Calculations on Fe2MgO4 in R3m, rhombohedral (pH: 7) with a Pourbaix diagram (r2SCAN+U, with tabulated energies of ions and oxides) yield a thermodynamic driving force for aqueous decomposition at pH 7 and a potential of 1.23 V of 0.12 eV atom⁻¹, an atomic fraction lost to dissolution or gas evolution at pH 7 and 1.23 V (excluding O and H) of 33 % and a volume ratio of oxygen-containing solid products to the parent phase at pH 7 and 1.23 V of 0.7. Calculations on ordered Sr0.5Ca0.5MnO3 in C222_1, orthorhombic (pH: 7) with a Pourbaix diagram (r2SCAN+U, with tabulated energies of ions and oxides) yield a thermodynamic driving force for aqueous decomposition at pH 7 and a potential of 1.23 V of 0.18 eV atom⁻¹, an atomic fraction lost to dissolution or gas evolution at pH 7 and 1.23 V (excluding O and H) of 50 % and a volume ratio of oxygen-containing solid products to the parent phase at pH 7 and 1.23 V of 0.5. Calculations on Ge2ScZr in Amm2, orthorhombic (pH: 7) with a Pourbaix diagram (r2SCAN, with tabulated energies of ions and oxides) yield a thermodynamic driving force for aqueous decomposition at pH 7 and a potential of 1.23 V of 6.95 eV atom⁻¹, an atomic fraction lost to dissolution or gas evolution at pH 7 and 1.23 V (excluding O and H) of 0.0 % and a volume ratio of oxygen-containing solid products to the parent phase at pH 7 and 1.23 V of 1.6. With a Pourbaix diagram (r2SCAN+rVV10, with tabulated energies of ions and oxides), we obtain for AuBr3Rb in C2/m, monoclinic (pH: 7) a thermodynamic driving force for aqueous decomposition at pH 7 and a potential of 1.23 V of 0.33 eV atom⁻¹, an atomic fraction lost to dissolution or gas evolution at pH 7 and 1.23 V (excluding O and H) of 80 % and a volume ratio of oxygen-containing solid products to the parent phase at pH 7 and 1.23 V of 0.0. With a Pourbaix diagram (r2SCAN, with tabulated energies of ions and oxides), we obtain for Y3AlO6 in Cmc21 (pH: 7) a thermodynamic driving force for aqueous decomposition at pH 7 and a potential of 1.23 V of 0.14 eV atom⁻¹, an atomic fraction lost to dissolution or gas evolution at pH 7 and 1.23 V (excluding O and H) of 75 % and a volume ratio of oxygen-containing solid products to the parent phase at pH 7 and 1.23 V of 0.4.